DFT results

Calculations on ordered WS₁.₂₅Se₀.₇₅ (space group P3m1, trigonal) (at 1 GPa) with optB86b-vdW yield a volume of 18.5 Å³/atom.

With PET-OMAD-S+D3(BJ) (machine-learned potential), we obtain for Cd5Se3Te2 (space group Imm2) (+1.6% biaxial strain in the (010) plane) a volume of 29.8 Å³/atom.

Calculations on C₂CoN₂S₂ (space group C2/m, monoclinic) (at 2 GPa) with DFT-LDA (remark: doubtful) yield a volume of 12.9 Å³/atom. Measurements on C2CoN2S2 (C2/m) at ambient pressure find a volume of 16.72 Å³/atom (300 K, diffraction).

Calculations on the potassium silver telluride KAgTe (space group P6₃/mmc, hexagonal) with WC yield a volume of 30.7 Å³/atom.

Calculations on Mo3Rh2Pt (space group P4/mmm) with SevenNet-0 (machine-learned potential) yield a volume of 15.1 Å³/atom.

Calculations on the calcium rhodium germanide CaRhGe₃ (space group I4mm, tetragonal) with PET-OMAD-S (machine-learned potential) yield a volume of 18.9 Å³/atom.

Calculations on Ba2LaRuO6 (space group P-1) with MACE-MPA-0+D3(BJ) (machine-learned potential) (remark: not the ground state) yield a volume of 15.8 Å³/atom. Measurements on it find a volume of 15.59 Å³/atom (diffraction).

Calculations on Be₂MgS₂Se (space group Cc, monoclinic) (-1.2% uniaxial strain along [001]) with r2SCAN meta-GGA yield a volume of 17.8 Å³/atom.

With DFT (PBEsol), we obtain for chalcopyrite zinc tin antimonide a volume of 31.0 Å³/atom.

Calculations on Ni₂Ga₂Al intermetallic (space group P3̄m1, trigonal) with HSE12 yield a volume of 13.5 Å³/atom.

With HSE06 hybrid DFT, we obtain for Ba2Hg (space group I4/mmm) a volume of 46.6 Å³/atom. In experiments on it, the volume is 44.66 Å³/atom (diffraction).

With HSE06 hybrid DFT, we obtain for Ta₅Nb₂ intermetallic (space group R3̄m, rhombohedral) a volume of 18.0 Å³/atom.